Simulation summary

Ag2BeBr4 in I-42m by GFN1-xTB (tight binding) → Debye temperature (elastic) 107.1 K
CdCu<sub>3</sub>O<sub>4</sub> in R3m by vdW-DF3-opt2 → volume per atom 12.4 Å³ per atom
SrSnO<sub>3</sub> in R-3 by r²SCAN0 → calculated bandgap 5.59 eV; vs experiment: SrSnO3 (Pnma): band gap 3.93 eV
BaSc<sub>2</sub>Te<sub>4</sub> in Cccm by DFT-PBEsol → heat of formation -1.20 eV per atom
Rb<sub>2</sub>KTcO<sub>4</sub> in I-4 by DFT-PBEsol (remark: doubtful) → average ε<sub>∞</sub> 3.426, n<sub>∞</sub> (orientational average) 1.851
RuTi<sub>2</sub> in I4/mmm by HISS → DOS within ~0.4 eV of E<sub>F</sub> 0.685 states/eV per atom, max. Γ phonon freq. (computed cell) 380.9 cm-1
TiTaNbMo<sub>3</sub> in Cmm2 by r²SCAN+rVV10 → DOS within ~0.2 eV of E<sub>F</sub> 0.902 states/eV per atom, direction-averaged Drude plasma frequency 6.539 eV, ρ<sub>0λ</sub> averaged over transport directions 7.249 10⁻¹⁶ Ω m²
Zn<sub>2</sub>SiO<sub>4</sub> in Imma by hybrid DFT (HSE06) → D<sub>calc</sub> 5.409 g/cc, average nearest-neighbor distance 1.844 Å, a-axis lattice constant 5.638 Å, b-axis length 5.764 Å, c-axis length 8.421 Å, average of the 6 shortest interatomic distances from the Si site 1.823 Å; vs experiment: Zn2SiO4 (willemite, R-3): density 4 g/cm³ (specific gravity)
BaMgZnGa<sub>2</sub> in I-4m2 by DFT-PBEsol → volume per atom 23.0 Å³ per atom
WB2 in Pmmn by TM → DOS within ~0.2 eV of E<sub>F</sub> 0.151 states/eV per atom
Sn2OFBr in Cmme by DFT (r2SCAN) → directionally averaged hole effective mass (harmonic mean) 1.507 m₀
InAl<sub>2</sub>AsBi<sub>2</sub> in P3m1 by PET-MAD-S 1.6 (machine-learned potential) → bulk modulus K 47 GPa
β-ErH2 in Fm-3m, (110) biaxial strain, ε = -2% by PBEsol+SOC → DOS within ~0.2 eV of E<sub>F</sub> 2.126 states/eV per atom, maximum spin magnetic moment on a single atom 2.403 μB, maximum on-site orbital magnetic moment (absolute value) 3.054 μB; vs experiment: unstrained ErH2 (Fm-3m): ordered moment 2.75 μB (powder, for Er, 166Er Mössbauer hyperfine field)
ScZr3Ge2 in P-4m2 by DFT-PBEsol → electrical resistivity at 300 K 60.0 μΩ cm
Ag<sub>3</sub>SnF<sub>7</sub> in Cm, at 4 GPa by DFT-PBEsol (remark: doubtful) → average ε<sub>∞</sub> 3.739, n<sub>∞</sub> (orientational average) 1.934
Mg2PtAg in P4/mmm by optB88-vdW → heat of formation -0.61 eV per atom
C40 CrSi<sub>2</sub> in P6<sub>2</sub>22, at 5 GPa by GW (G₀W₀@r²SCAN) → calculated min. direct gap 0.843 eV; vs experiment: CrSi2 (P6222) at ambient pressure: smallest direct gap 0.67 eV (optical absorption)
ZrTiV2Si2 in P4mm by WC → DOS within ~0.2 eV of E<sub>F</sub> 0.516 states/eV per atom
Ga<sub>2</sub>BP<sub>3</sub> in Imm2 by ωB97X → calculated bandgap 6.20 eV
B3 ZnO, -1.2% uniaxial strain along [001] by PET-OMAD-S (machine-learned potential) (remark: without LO-TO splitting) → maximum zone-center phonon frequency (no LO-TO splitting) 385 cm-1; vs experiment: unstrained ZnO (P63mc): highest zone-centre phonon 551.7 cm⁻¹ (single crystal, 10 K, inelastic neutron scattering)
GaAl2P2Sb in I-4m2, at 1 GPa by PBEsol on HSE06 bands+SOC → electron mobility averaged over all directions at room temperature 398.1 cm² V⁻¹ s⁻¹, basal-plane electron mobility at room temperature 542.1 cm² V⁻¹ s⁻¹, c-axis electron mobility at room temperature 110.0 cm² V⁻¹ s⁻¹, 300 K hole mobility μ<sub>p</sub>, avg. over crystal directions 627.8 cm² V⁻¹ s⁻¹, hole mobility perpendicular to the c axis at room temperature 762.8 cm² V⁻¹ s⁻¹, c-axis μ<sub>p</sub> at room temperature 357.9 cm² V⁻¹ s⁻¹
Sc<sub>3</sub>Y<sub>2</sub>N<sub>5</sub> in Immm by hybrid DFT (HSE06) → calculated bandgap 0.92 eV
HfMoB<sub>2</sub> in Amm2 by DFT-PBEsol → lowest zone-centre optic mode frequency (negative when imaginary) 193.0 cm-1, dimensionless electron–phonon coupling λ<sub>el</sub>-ph 0.123, electronic mean free path ℓ at room temperature 23.35 nm
SnSi<sub>3</sub> in P-4m2 by hybrid DFT (HSE06) → calculated min. direct gap 1.013 eV
K4IBrCl2F4 in Amm2 by DFT (r2SCAN) → calculated bandgap 2.25 eV
Ag<sub>7</sub>Sn in Fm-3m by SevenNet-0 (machine-learned potential) → volume per atom 18.8 Å³ per atom
Zn2SSe in P-4m2, at 4.5 GPa by DFT (r2SCAN) → lowest zone-centre optic mode frequency (negative when imaginary) 60.01 cm-1
MgTlBiCl<sub>6</sub> in P312 by DFT (LDA) (remark: doubtful: it relaxed to a cell whose proportions differ from the given one's by over 8%) → G<sub>VRH</sub> 6.77 GPa, polycrystalline Young's modulus (Hill) 18.55 GPa, elastic stiffness c11 45.42 GPa, elastic stiffness c12 31.43 GPa, elastic stiffness c13 18.07 GPa, elastic stiffness c33 20.21 GPa
Sr<sub>2</sub>SeTe in R3m by r²SCAN+rVV10 → calculated bandgap 2.79 eV
Zn3RhGa2 in Immm by DFT-PBEsol (remark: without LO-TO splitting) → maximum zone-center phonon frequency (no LO-TO splitting) 298 cm-1
CsAlSe<sub>2</sub> in C2/c by DFT-PBEsol → volume per atom 33.2 Å³ per atom
brownmillerite Sr2In2O5 in Ima2, +1.2% biaxial strain in the (100) plane by DFT-PBEsol (remark: doubtful) → average ε<sub>∞</sub> 4.343, n<sub>∞</sub> (orientational average) 2.084